DFT results

* monazite-type calcium sulphate: r2SCAN+rVV10 average volume per atom 11.6 Å³ per atom [lab value: CaSO4 (Cmcm): volume = 12.72 Å³/atom (diffraction)]
* Lu₄GeAs₃ [Pm3̄m]: r²SCAN average volume per atom 22.9 Å³ per atom
* PrHf₂F₁₁ [Ibam]: r²SCAN average volume per atom 15.3 Å³ per atom
* CaNb2O6 [P-31m]: r²SCAN average volume per atom 13.3 Å³ per atom [lab value: CaNb2O6 (Pbcn): volume = 12.41 Å³/atom (diffraction)]
* Li₂MgTi₄Pt₄In₄ [P4̄2m]: r²SCAN average volume per atom 17.0 Å³ per atom
* Ta₇B₈S₈ [P3m1]: r²SCAN average volume per atom 14.7 Å³ per atom
* KCu₂ScB₂S₆ [P3̄]: HSE average volume per atom 22.1 Å³ per atom
* YTe₂ [Immm]: r2SCAN+rVV10 average volume per atom 30.4 Å³ per atom
* La4Bi3 [I4/mmm]: r2SCAN+rVV10 average volume per atom 35.5 Å³ per atom
* L12 VNi3 [Pm-3m]: r²SCAN average volume per atom 11.0 Å³ per atom [lab value: VNi3 (I4/mmm): volume = 11.31 Å³/atom (diffraction)]
* Tl₄Ge₈S₃ [P3̄m1]: r2SCAN+rVV10 average volume per atom 25.9 Å³ per atom
* K2BiNi2V3O12 [I41/acd]: r2SCAN+U average volume per atom 12.7 Å³ per atom
* SrSi₄O₉ [P6̄c2]: HSE average volume per atom 11.9 Å³ per atom
* Na2NiC4 [C2/m]: HSE average volume per atom 14.2 Å³ per atom
* Rb₂Pt₂Ge [Immm]: r²SCAN average volume per atom 26.2 Å³ per atom
* BSO₄F [P3]: r²SCAN average volume per atom 12.4 Å³ per atom
* RbNbS₂ [P6₃/mmc]: r2SCAN+rVV10 average volume per atom 20.9 Å³ per atom
* hafnium trisulfide [P2₁/m]: HSE06+D3 average volume per atom 19.6 Å³ per atom
* Y2ScCS2 [P63/mmc]: r²SCAN average volume per atom 18.7 Å³ per atom
* Au [P-3c1]: r²SCAN average volume per atom 17.8 Å³ per atom [lab value: Au (Fm-3m): volume = 16.96 Å³/atom (diffraction)]
* NbMoCH [P4/mmm]: r²SCAN average volume per atom 10.2 Å³ per atom
* Hg₄Ga₂Te₆IBr [P1]: r2SCAN+rVV10 average volume per atom 33.6 Å³ per atom
* monoclinic palladium diselenide: r²SCAN average volume per atom 21.0 Å³ per atom [lab value: PdSe2 (Pbca): volume = 21.20 Å³/atom (diffraction)]
* Ga3AlN4 [Cm]: r²SCAN average volume per atom 11.1 Å³ per atom
* V₂SiAs [P6̄m2]: GGA-PBEsol average volume per atom 13.8 Å³ per atom
* RuAsSe [P21]: r2SCAN+rVV10 average volume per atom 17.6 Å³ per atom
* Si(SeO₃)₂ [P2₁/c]: r²SCAN average volume per atom 12.1 Å³ per atom
* vanadium disilicide [Fddd]: r²SCAN average volume per atom 12.5 Å³ per atom [lab value: VSi2 (P6422): volume = 12.82 Å³/atom (diffraction)]
* LiZnInN₂ [P4̄m2]: HSE average volume per atom 11.9 Å³ per atom
* Y₂Ir₃Al [R3̄m]: r²SCAN average volume per atom 17.8 Å³ per atom
* Gd2MnIrB4 [P21/m]: r2SCAN+rVV10 average volume per atom 12.5 Å³ per atom
* Ca₃BeAl₆O₁₃ [R3m]: r²SCAN average volume per atom 13.3 Å³ per atom